Computed values

crystal & space group & case & theory & remark & result & observed \\
\hline
NaNi$_{2}$SbTe$_{2}$ & P6$_{3}$/mmc, hexagonal & - & DFT (r2SCAN) & - & compression modulus 55 GPa & - \\
CoIrGe & Pnma, orthorhombic & - & DFT (r2SCAN) & - & compression modulus 220 GPa & - \\
KBa6CaBi3Te3 & R3 & - & r2SCAN+rVV10 & - & enthalpy of formation -1.49 eV/atom & - \\
CuCdGeO4 & P4122 & - & hybrid DFT (HSE06) & - & total magnetic moment per atom 0.00 μ_B/atom & - \\
LaRu$_{2}$Si & Pnma, orthorhombic & - & r2SCAN+rVV10 & - & total magnetic moment per atom 0.00 μ_B/atom & - \\
monoclinic AlNbO4 & C2/m & - & DD-r2SCANH with spin-orbit coupling & - & calculated energy band gap 6.27 eV & - \\
Th3Au4Sn4 & I-42m & (100) surface & DFT (r2SCAN) & - & surface energy γ 0.92 J m-2 & - \\
Ca15Eu(O2)16 & Amm2 & - & DFT (r2SCAN) & the magnetic order is undecided & largest atom-resolved magnetic moment 6.66 Bohr magnetons; net magnetization 0.14 T; energy of the lowest non-ferromagnetic order relative to the ferromagnetic state 0.0 meV per magnetic atom & - \\
AgSi2H2Br & P21/m & - & hybrid DFT (HSE06) & - & calculated direct gap E$_{g}$^dir 2.47 eV & - \\
Rh3Bi4 & C2/m & (20-1) surface & r2SCAN+rVV10 & - & surface energy γ 0.97 J m-2 & - \\
Hf$_{2}$AlN MAX phase & P6$_{3}$/mmc, hexagonal & (10$\bar{1}$0) surface & DFT (r2SCAN) & on (10−10), O next to Hf, H to Al and Hf & r2SCAN dissociative adsorption energy of H$_{2}$O (adjacent fragments) -2.33 eV & - \\
Ca$_{36}$RhN$_{11}$Te$_{18}$ & P321, trigonal & - & HSEsol & - & calculated E$_{g}$ (with SOC) 2.13 eV; volumetric mass density 4.10 g/cm3; decomposition energy (negative if stable) 16 meV per atom & - \\
Pd5CuAu3In & C2/m & (221) surface & DFT (r2SCAN) & - & surface energy γ 1.20 J m-2 & - \\
TiNi3 & R-3m & - & DFT (r2SCAN) & - & enthalpy of formation -0.46 eV/atom & TiNi3 (P63/mmc): formation enthalpy = -175 kJ/mol (solution calorimetry in liquid Al) \\
BiO$_{2}$ & F$\bar{4}$3m, cubic & - & DFT (r2SCAN) & - & volumetric mass density 9.28 g/cm3; decomposition energy (negative if stable) 107 meV per atom; energy of cohesion 3.65 eV/atom & - \\
ε-FeSi & - & - & hybrid DFT (HSE06) & - & calculated energy band gap 0.00 eV & band gap = 0.06 eV (B20, approximate value) \\
ZrNiSn & Pnma & - & DFT (r2SCAN) & - & compression modulus 136 GPa & - \\
Na$_{3}$ScCl$_{6}$ & P1, triclinic & - & r2SCAN+rVV10 & - & volumetric mass density 2.22 g/cm3; decomposition energy (negative if stable) 29 meV per atom; energy of cohesion 3.82 eV/atom & - \\
Pt2CuB & Pnma & (102) surface & DFT (r2SCAN) & - & H$_{2}$O adsorption energy (r2SCAN) -0.80 eV; NH$_{3}$ adsorption energy (r2SCAN) -1.27 eV; r2SCAN adsorption energy difference (H$_{2}$O minus NH$_{3}$) 0.47 eV & - \\
NbSe$_{2}$Br$_{2}$ & C2/m, monoclinic & - & r2SCAN+D4 & - & total magnetic moment per atom 0.00 μ_B/atom & - \\
Cr$_{2}$W$_{10}$N$_{13}$ & P4/mbm, tetragonal & - & DFT (r2SCAN) & - & V/N 11.0 Å^3/atom & - \\
Cd$_{3}$SiO$_{5}$ & P4$_{2}$/mcm, tetragonal & - & DFT (r2SCAN) & no self-trapped carrier was found & electron self-trapping energy 0.00 eV & - \\
Na$_{2}$Ba$_{3}$O$_{4}$ & R$\bar{3}$m, rhombohedral & - & hybrid DFT (HSE06) & - & calculated energy band gap 3.82 eV & - \\
InAsO4 & Pnma & - & an optimally tuned hybrid (PBE-based, with a spin-orbit correction) & - & calculated energy difference ΔE$_{g}$ between the smallest direct and fundamental band gaps using the optimally tuned (OT) hybrid 0.22 eV & - \\